Calculated properties

[LDA] Hf2Zr2Al3 [P6/mmm], -1% isotropic strain within the (0001) plane: calculated band gap = 0.00 eV
[rigid-ion Morse (force field)] nickel titanium trioxide [R32], 88% unlike-species pairs, R32 ordering (remark: not the ground state): bulk modulus = 200 GPa
[rev-vdW-DF2] SnPt2O6 [C2/m]: lowest optical phonon at the zone centre (negative if imaginary) = 73.71 cm⁻¹
[N12] RuPN [Pmn21], Pm ordering: density of states within about 0.4 eV of the Fermi level = 0.210 states/eV per atom
[r²SCAN] NbRu2Al [Fm-3m]: energy of formation = -0.76 eV per atom
[PBEsol] paramontroseite VO2 [Pnma], -2% uniaxial strain along [001]: volume = 10.3 Å³ per atom [expt.: unstrained VO2 (Pnma): volume 11.21 Å³/atom (diffraction)]
[PBEsol] Ge3Si2C [Cm], at p = 6 GPa: volume = 16.7 Å³ per atom
[PBEsol] KHgSe [C2/m]: hole mass (harmonic mean over directions) = 1.058 m_e, shear modulus (Hill average) = 9.15 GPa, Young's modulus (Hill average) = 24.56 GPa, Poisson's ratio (Hill average) = 0.343, longitudinal speed of sound in a polycrystal = 2.557 km/s
[N12] NaLaZr2O6 [C2/c]: calculated smallest direct gap = 4.087 eV
[HSE06] RhCu2Al4 [Cmmm]: lowest optical phonon at the zone centre (negative if imaginary) = 101.7 cm⁻¹
[PBEsol] Co8Ge [I4/mmm]: energy of formation = -0.05 eV per atom
[r2SCAN+rVV10] GeSb2S4 [R3m] (remark: doubtful: the gap is so narrow that the bands may be inverted): mean electron mass = 0.28 electron masses
[PBEsol+D3] Ga2AlP3 [Cm], at 1 GPa: hole mass (harmonic mean over directions) = 0.309 m_e
[r²SCAN] K2SI3Br3 [Fmm2], +1.6% biaxial strain in the (001) plane (remark: doubtful): hole mass (harmonic mean over directions) = 0.826 m_e
[vdW-DF-C09] Sn3PtS7Te [R3m], +2% uniaxial strain along [0001]: calculated smallest direct gap = 0.497 eV
[r²SCAN] CaLaY2Te4 [P2/m]: shortest distance from Y to its first shell of neighbours = 3.077 Å, longest distance from Y to its first shell of neighbours = 3.134 Å
[r²SCAN] Ti3Pt2NiSi3 [P3m1], +2% axial strain in the [11-20] direction: energy relative to the unstrained cell = 4.151 meV/atom, uniaxial stress, positive in tension = 4.331 GPa
[OFR2] V2Pd3Pt3 [Fmmm]: energy of formation = -0.38 eV per atom
[r²SCAN] Hf5Te4 [I4/m], strained +1.5% in shear between [001] and [100]: density of states within about 0.2 eV of the Fermi level = 0.533 states/eV per atom, energy relative to the unstrained cell = 0.940 meV/atom, shear stress = 0.826 GPa
[LDA] BaCo2Si [P63/mmc], -1.2% isotropic strain within the (0001) plane (remark: doubtful): volume = 18.4 Å³ per atom
[r²SCAN] Ba2TiSnO6 [P4/mmm], P4/mmm order with 67% unlike pairs: volume = 13.5 Å³ per atom
[SCAN] TlNbF8 [Amm2] (remark: doubtful: it includes the strain energy of another functional's geometry): energy of formation = -2.63 eV per atom
[HISS] carbon dioxide-III, at p = 2 GPa: calculated smallest direct gap = 10.22 eV, hole mass (harmonic mean over directions) = 2.302 m_e
[PET-OMAD-S (machine-learned potential)] ordered MgSnS1.5Se0.5 [R-3m]: elastic constant C44 = 48.12 GPa, Poisson's ratio (Hill average) = 0.269, longitudinal speed of sound in a polycrystal = 4.877 km/s, transverse speed of sound in a polycrystal = 2.742 km/s, elastic Debye temperature = 328.7 K